{"formula": "Al2CS", "sg": "R3m", "case": "-1.2% biaxial strain in the (0001) plane", "xc": "GGA-PBEsol", "electron band mass [mₑ]": 0.31}
{"formula": "orthorhombic ordered Cu₃Al₀.₅Ga₀.₅", "sg": "Pmm2, No. 25", "xc": "SevenNet-l3i5 (machine-learned potential)", "cell volume per atom [Å3/atom]": 12.5}
{"formula": "WMoO6", "sg": "P4cc", "case": "-0.75% uniaxial strain along [001]", "xc": "SevenNet-0 (machine-learned potential)", "cell volume per atom [Å3/atom]": 14.3}
{"formula": "orthorhombic GaB₇N₈", "sg": "Imm2, No. 44", "case": "under an applied pressure of 1 GPa", "xc": "rev-vdW-DF2", "theoretical Eg^dir [eV]": 1.738}
{"formula": "InAlN2", "sg": "Cm", "case": "+2.4% biaxial strain in the (100) plane", "xc": "vdW-DF-cx", "theoretical VBM–CBM gap [eV]": 1.01, "expt.": "Al0.5In0.5N (alloy, wurtzite, P63mc): optical gap 2.56 eV (film, sputtered on sapphire, degenerate n-type 10^20-10^21 cm-3, Burstein-Moss shifted)"}
{"formula": "TaNb2N3", "sg": "P-6m2", "xc": "PET-OMAD-S (machine-learned potential)", "formation energy [eV per atom]": -1.35}
{"formula": "monoclinic Pb₂SiN₂Cl₂", "sg": "C2/m, No. 12", "xc": "GGA-PBE", "mass per unit volume [g/cm3]": 5.571, "average nearest-neighbor distance ⟨dNN⟩ [Å]": 2.206, "a-axis length [Å]": 11.20, "b-axis length [Å]": 3.905, "lattice constant c [Å]": 7.639, "conventional unit cell angle β [°]": 104.9}
{"formula": "orthorhombic Ba₃HfZr₂O₉", "sg": "Cmmm, No. 65", "case": "under biaxial strain of +1% in the (001) plane", "xc": "PET-OMAD-S (machine-learned potential)", "cell volume per atom [Å3/atom]": 14.7}
{"formula": "MoSTe", "sg": "R3m", "case": "+1% uniaxial strain along [1-100]", "xc": "PET-OMat-S+D3(BJ) (machine-learned potential)", "remark": "without LO-TO splitting", "maximum zone-center phonon frequency (no LO-TO splitting) [cm⁻¹]": 423}
{"formula": "rock-salt AgF", "sg": "Fm-3m, No. 225", "case": "uniaxial [001] strain of -1.2%", "xc": "revPBE", "Fermi velocity averaged over the Fermi surface [10⁵ m/s]": 2.168}
{"formula": "hcp Y", "sg": "P6₃/mmc, No. 194", "xc": "GGA-PBEsol", "DOS within ~0.2 eV of EF [states/eV per atom]": 1.943, "Fermi velocity averaged over the Fermi surface [10⁵ m/s]": 2.592, "ħω_p (directional average) [eV]": 4.160, "ωp (basal plane) [eV]": 3.510, "Drude plasma frequency for light polarized along c [eV]": 5.224, "direction-averaged ρλ [10⁻¹⁶ Ω m²]": 9.819}
{"formula": "2H delafossite CuInO₂", "case": "under biaxial strain of +1.6% in the (11-20) plane", "xc": "PET-MAD-S 1.6+D3(BJ) (machine-learned potential)", "cell volume per atom [Å3/atom]": 13.7, "expt.": "unstrained CuInO2 (R-3m): volume 13.60 Å³/atom (diffraction)"}
{"formula": "CdZn3O4", "sg": "Amm2", "xc": "r²SCAN", "electron band mass [mₑ]": 0.16}
{"formula": "hexagonal ZnGeN₂", "sg": "P-6m2, No. 187", "xc": "PBE+D3(BJ)", "a-axis length [Å]": 3.254, "lattice constant c [Å]": 5.653, "mass per unit volume [g/cm3]": 5.319, "average nearest-neighbor distance ⟨dNN⟩ [Å]": 1.879}
{"formula": "Ba3La2Bi3", "sg": "P-4m2", "xc": "MACE-MPA-0 (machine-learned potential)", "remark": "without LO-TO splitting", "maximum zone-center phonon frequency (no LO-TO splitting) [cm⁻¹]": 98}
{"formula": "trigonal CdZn₂O₃", "sg": "P3m1, No. 156", "xc": "GGA-PBE", "a-axis length [Å]": 3.373, "lattice constant c [Å]": 16.70, "mass per unit volume [g/cm3]": 5.877, "average nearest-neighbor distance ⟨dNN⟩ [Å]": 2.021, "minimum distance from Cd to its nearest neighbors [Å]": 2.168, "longest Cd–neighbour distance in the first coordination sphere [Å]": 2.228}
{"formula": "BaCaTi2O6", "sg": "P4mm", "case": "+3% biaxial strain in the (001) plane", "xc": "HSEsol", "theoretical Eg^dir [eV]": 3.648}
{"formula": "monoclinic K₂HfF₆", "sg": "C2/c, No. 15", "xc": "GGA-PBEsol", "theoretical VBM–CBM gap [eV]": 6.60}
{"formula": "trigonal Ti₃Ta₃C₄Si₂", "sg": "P3m1, No. 156", "case": "under biaxial strain of +1.6% in the (0001) plane", "xc": "GGA-PBE", "cell volume per atom [Å3/atom]": 12.8}
{"formula": "InBN2", "sg": "R3m", "xc": "r²SCAN", "theoretical VBM–CBM gap [eV]": 1.13}
{"formula": "cubic ordered InAs₀.₇₅P₀.₂₅", "sg": "P-43m, No. 215", "xc": "MACE-MPA-0 (machine-learned potential)", "B0 [GPa]": 57}
{"formula": "cubic YHF", "sg": "F-43m, No. 216", "case": "under an applied pressure of 12 GPa", "xc": "LDA", "DOS within ~0.2 eV of EF [states/eV per atom]": 0.350, "Fermi velocity averaged over the Fermi surface [10⁵ m/s]": 4.957}
{"formula": "monoclinic Ga₄Al₂PAs₅", "sg": "Cm, No. 8", "case": "under biaxial strain of -1.5% in the (100) plane", "xc": "GGA-PBEsol", "theoretical VBM–CBM gap [eV]": 0.98}
{"formula": "monoclinic In₃Ag₅O₄", "sg": "C2/m, No. 12", "xc": "GGA-PBE", "cell volume per atom [Å3/atom]": 20.4}